Simulation summary

Al$_{4}$CuIr [I422] was studied in PBE (remark: without LO-TO splitting), where its highest Γ-point phonon frequency equals 336 cm-1.
GeSb2S4 [R3m] was studied in rev-vdW-DF2, where its energy difference ΔE with respect to the I-4m2 phase equals -48.64 meV per atom.
Hg$_{2}$MnTe$_{3}$ [Cm] (under +4.5% shear between [010] and [001]) was studied in r2SCAN, where its magnetic moment equals 0.00 μB per atom.
IrRu [P-6m2] was studied in PBEsol, where its average DOS within approximately ±0.2 eV of the Fermi level equals 0.911 states/eV per atom and its average band velocity magnitude at E$_{F}$ equals 5.312 10⁵ m/s.
InCu3O2 [R-3m] (at 2.5 GPa) was studied in PET-OMAD-S (machine-learned potential), where its lowest optical phonon frequency at Γ (imaginary shown as negative) equals 74.89 cm-1.
LaSnPt2 [P4/mmm] was studied in PET-MAD-S 1.6 (machine-learned potential), where its lowest optical phonon frequency at Γ (imaginary shown as negative) equals -56.14 cm-1.
Within SevenNet-0 (machine-learned potential), Au$_{2}$BrO$_{3}$ [R-3m] is found to have a lowest optical phonon frequency at Γ (imaginary shown as negative) of -30.35 cm-1.
scheelite-type KO$_{4}$Tc (under 6 GPa) was studied in r2SCAN, where its lowest optical phonon frequency at Γ (imaginary shown as negative) equals 82.04 cm-1.
Within MACE-MPA-0 (machine-learned potential), BrI$_{5}$Na$_{2}$Si [I4mm] (remark: without LO-TO splitting) is found to have a highest Γ-point phonon frequency of 292 cm-1.
Within RPBE, a 2D sheet of CaCdCl$_{4}$ (uniaxially strained in-plane by -3%, normal to a shortest lattice vector) is found to have an ionization potential of 8.02 eV.
Within PBE, a 2D sheet of ClCu is found to have an ionization potential of 5.61 eV.
AlCMn$_{3}$ [Pm-3m] (-2.4% [110] uniaxial strain, lateral dimensions fixed) was studied in PBE, where its magnetic moment equals 0.76 μB per atom. In the lab, unstrained AlCMn3 (Pm-3m) shows a saturation moment per atom of 0.726 μB (powder, 77 K, Faraday balance).
O$_{2}$Ti [Fd-3m] (+1.5% (001) biaxial strain) was studied in rigid-ion Morse (force field), where its elastic strain energy equals 2.098 meV per atom and its average of the two in-plane principal stresses (tension taken as positive) equals 0.960 GPa.
Within RPBE, R8 Si [R-3] is found to have a lowest optical phonon frequency at Γ (imaginary shown as negative) of 130.3 cm-1.
Within GFN1-xTB (tight binding), NbW3S8 [P-6m2] (+2.4% biaxial strain in the (0001) plane) is found to have a volume of 17.6 Å3/atom.
Within LDA, Al$_{5}$InSb$_{6}$ [P31m] (+2% (0001) biaxial strain, out-of-plane dimension fixed) is found to have a lowest optical phonon frequency at Γ (imaginary shown as negative) of 42.92 cm-1.
Within PBE, chalcopyrite CuInSe$_{2}$ (+1% (110) biaxial strain) is found to have an elastic strain energy of 1.390 meV per atom and an average of the two in-plane principal stresses (tension taken as positive) of 0.925 GPa.
Al$_{5}$InP$_{6}$ [P31m] was studied in PBEsol+D3, where its volume equals 21.2 Å3/atom.
Within PBE, 21R-CSi (+3.6% (0001) biaxial strain, out-of-plane dimension fixed) is found to have a calculated band gap E$_{g}$ of 1.68 eV. As measured, unstrained CSi (21R, R3m) has a band gap of 2.86 eV (4.2 K, indirect, exciton gap (exciton binding energy not added)).
Within r²SCAN+rVV10, HfZr3N4 [P4/mmm] is found to have an electronic density of states at the Fermi level N(E$_{F}$) of 0.303 states/eV per atom.
EuIn$_{2}$IrSn$_{2}$ [Cmcm] was studied in PBE+U, where its largest atomic spin magnetic moment equals 6.740 μB.
rock-salt InN [Fm-3m] was studied in r2SCAN, where its Poisson's ratio (Voigt–Reuss–Hill average) equals 0.254, its aggregate compressional wave velocity V$_{P}$ equals 6.266 km/s, its polycrystalline transverse sound velocity equals 3.599 km/s and its Debye characteristic temperature from elastic data equals 510.4 K. Experiment gives InN (P63mc) a Debye temperature of 660 K (298 K).
GeO$_{4}$Zr [P4/nbm] was studied in PBE (remark: without LO-TO splitting), where its highest Γ-point phonon frequency equals 751 cm-1. Experimentally, GeO4Zr (I41/a) has a highest zone-centre phonon of 802 cm⁻¹ (powder, Raman spectroscopy).
Within PET-OMat-S (machine-learned potential), Cd$_{3}$SeTe$_{3}$Zn [R3m] (under 1.5 GPa) is found to have a volume of 31.8 Å3/atom.